Simulation summary

Within PBE+D3(BJ), the (112̄0) face of In₂AlSbAs₂ in P3m1, No. 156 (6.6 Å film) (remark: doubtful: it includes the strain energy of another functional's geometry) is found to have a γ_surf of 0.6 J/m^2. In experiments on WSeS (P3m1), the optical gap is 1.84 eV (film, 1 layer, photoluminescence band centre). Within HSE06@PBE, a neutral missing sulfur atom (site 1 of 2) in tungsten sulfoselenide in P3̄m1, No. 164 (36-atom cell) is found to have a theoretical widest gap in the density of states around E_F of 0.784 eV and a theoretical energy gap between occupied and unoccupied states of 0.784 eV. Within HSE06@PBE, the (010) face of monoclinic LiYO₂ in P2₁/c, No. 14 (6.1 Å film) is found to have an electron affinity of 1.5 eV. rock-salt scandium bismuthide in Fm3̄m, No. 225 was studied in DFT-PBEsol, where its V/N equals 26 Å³ per atom. Within DFT (r2SCAN), C substituting for N (site 7 of 8) in Ge3Si3N8 in Pm (1 in 16) is found to have a lattice parameter a of 7.869 Å, a b lattice parameter of 3.012 Å, a c lattice constant of 7.840 Å, an average of the 3 shortest interatomic distances from the doping site of 1.846 Å and a relative change in volume per atom of 1.382 %. When SrTiO3 (I4/mcm) is measured, the band gap is 3.22 eV (perovskite, single crystal, 8 K, photoluminescence). tetragonal STO was studied in hybrid DFT (HSE06), where its theoretical band gap E_g equals 3.4 eV. Experimentally, Mg0.5Zn0.5O (alloy) has a band gap of 4.5 eV (film, metastable solid solution). Within PBE0, substitutional nitrogen on the oxygen site (site 6 of 6) in ordered Mg₀.₅Zn₀.₅O in P3m1, No. 156 (1 in 18) (remark: doubtful: the run may have ended in a false, metastable or unconverged electronic or spin state) is found to have a theoretical widest gap in the density of states around E_F of 2.754 eV, a theoretical energy gap between occupied and unoccupied states of 0.000 eV, a total magnetization of the cell of 0.000 μ_B and a highest spin moment of any atom of 0.000 μ_B. In₅GaAl₂N₈ in Pm, No. 6 was studied in DFT-PBE, where its theoretical band gap E_g equals 0.5 eV. Within GFN1-xTB (tight binding), Ge₄Si₃C in R3m, No. 160 is found to have a DOS near E_F (about ±0.4 eV) of 0.106 states/eV per atom. Within PET-OMAD-S+D3(BJ) (machine-learned potential), a two-dimensional (2D) nanosheet of CdI2-type hafnium diselenide (1 layer) is found to have a heat of formation of -1.1 eV per atom. The (010) surface of TiNiGe2 in Pmn21 (11.5 Å film) was studied in DFT (r2SCAN), where its DOS near E_F (about ±0.2 eV) equals 0.504 states/eV per atom. Within DFT (r2SCAN), the (110) face of MnCoAl₂ in P4/mmm, No. 123 (4.0 Å film) (remark: doubtful: it includes the strain energy of another functional's geometry) is found to have a γ_surf of 2.0 J/m^2. Substitutional cadmium on the indium site (site 2 of 2) in In₂GaP₃ in P3m1, No. 156 (1 in 8) was studied in DFT-PBE (remark: doubtful), where its total magnetization of the cell equals 0.000 μ_B and its highest spin moment of any atom equals 0.000 μ_B. Within DFT (r2SCAN), the (010) surface of W4Mo in Fmmm (4.5 Å film) is found to have a theoretical band gap E_g of 0.0 eV. Neutral antisite selenium on the sulfur sublattice (site 3 of 4) in Sn₄S₅TeSe₂ in Cm, No. 8 (24-atom cell) was studied in DFT (r2SCAN), where its DOS near E_F (about ±0.4 eV) equals 0.091 states/eV per atom. Within SevenNet-l3i5 (machine-learned potential), W2MoN3 in P-6m2 is found to have a frequency of the lowest Γ-point optical mode (negative values denote imaginary frequencies) of 58.84 cm^-1.